LDA gives InAl₄PN₆ (space group P3m1) (on the lattice of InAl4BN6) a density of states within about 0.4 eV of the Fermi level of 0.102 states/eV per atom.

r2SCAN predicts that HfGeSi₂O₈ (space group Pmmm) has a mean electron mass of 0.50 m_e.

PBE predicts that cubic lead zirconium oxide (space group Pm3̄m) (at 2 GPa) has a volume of 14.5 Å³/atom. Measurements on PbZrO3 (Pbam) at ambient pressure find a volume of 14.25 Å³/atom (300 K, diffraction).

LDA predicts that AlB₃As₄ (space group Imm2) has a volume of 19.0 Å³/atom.

MACE-MPA-0 (machine-learned potential) predicts that TaRuO₄ (space group P2₁/c) has a volume of 10.6 Å³/atom.

SevenNet-l3i5 (machine-learned potential) gives GaAlO3 (space group R3) an energy of formation of -2.35 eV/atom.

PBE+U predicts that Gd₂La₃Ir₂ (space group C2/c) has a largest spin moment on one atom of 7.020 μB.

LDA predicts that NbMoSSe3 (space group P3m1) (remark: doubtful: it includes the strain energy of another functional's geometry) has an energy of formation of -0.88 eV/atom.

MACE-MPA-0 (machine-learned potential) predicts that vanadium(II) selenide (VSe) (space group P6₃/mmc) (remark: not the ground state) has a volume of 17.9 Å³/atom. In the lab, VSe (P63/mmc) shows a volume of 16.59 Å³/atom (diffraction).

PBE gives LuLaRu6Si4 (space group P6/mmm) (at 1.5 GPa) a density of states within about 0.4 eV of the Fermi level of 0.846 states/eV per atom.

HSE06@PBE gives hafnium orthosilicate (HfSiO₄) (space group Cmmm) (on the lattice of HfGeO4) a calculated band gap of 3.65 eV. As measured, unstrained HfSiO4 (amorphous) has a band gap of 6.0 eV.

PBE+D3(BJ) gives CuAu-type In₀.₅Ga₀.₅P a mean electron mass of 0.08 m_e. Experimentally, In0.5Ga0.5P (alloy, F-43m) has an electron mass of 0.092 m_e (film, optically detected cyclotron resonance).

PBEsol predicts that a 2D slab of PbSnGeTe₄ (remark: doubtful) has a work function of 5.13 eV.

MACE-MPA-0 (machine-learned potential) gives Mn2AsCl (space group P-6m2) (remark: without LO-TO splitting) a top optical phonon of 223 cm-1.

PBE gives Mn₂Fe₅ (space group R3̄m) (+3% uniaxial strain along [0001]) (remark: doubtful) a volume of 10.6 Å³/atom.

r2SCAN gives B20 chromium monosilicide (+1.5% uniaxial strain along [111]) a density of states within about 0.2 eV of the Fermi level of 0.971 states/eV per atom.

PBEsol predicts that LiAgF₂ (space group R3̄m) has a shear modulus (Hill average) of 15.16 GPa, a Young's modulus (Hill average) of 42.28 GPa, an elastic constant C11 of 96.40 GPa, an elastic constant C12 of 37.47 GPa and an elastic constant C13 of 32.79 GPa.

PBE gives Hf2CoP2 (space group P63/mmc) a net moment of 0.06 μB/atom.

MACE-MPA-0 (machine-learned potential) gives VSnS₄ (space group Imma) a lowest optical phonon at the zone centre (negative if imaginary) of -60.62 cm⁻¹.

r2SCAN predicts that hcp metallic rhodium (space group P6₃/mmc) has a mean Fermi velocity of 4.190 10⁵ m/s, a shear modulus (Hill average) of 110.5 GPa, a Young's modulus (Hill average) of 293.2 GPa, an elastic constant C11 of 464.1 GPa, an elastic constant C12 of 177.6 GPa and an elastic constant C13 of 194.9 GPa. Experiment gives Rh (Fm-3m) a shear modulus of 149.9 GPa. Experiment gives Rh (fcc, Fm-3m) a Young's modulus of 386 GPa.

LDA gives 6H-zinc(II) sulfide (-4.5% uniaxial strain along [0001]) an energy relative to the unstrained cell of 16.09 meV/atom and a uniaxial stress, positive in tension of -6.005 GPa.

PBE+D3(BJ) predicts that digallium tritelluride (Ga₂Te₃) (space group R3̄m) has a density of 6.718 g/cm³, a mean distance to the nearest neighbour of 2.792 Å, a lattice constant a of 4.071 Å, a lattice constant c of 26.98 Å and a mean distance from the Ga site to its 6 nearest neighbours of 2.854 Å. As measured, Ga2Te3 (sphalerite, F-43m) has a density of 5.75 g/cm³.

PBE gives nisbite (nickel diantimonide) (+2.4% biaxial strain in the (001) plane) (remark: doubtful) an energy relative to the unstrained cell of 10.87 meV/atom.

PBEsol predicts that B₂CS (space group R3m) (at 3 GPa) has a lattice constant a of 2.883 Å, a density of 3.117 g/cm³, a mean distance to the nearest neighbour of 1.679 Å, a shortest distance from S to its first shell of neighbours of 1.887 Å, a longest distance from S to its first shell of neighbours of 1.887 Å and a change in volume of -2.049 %.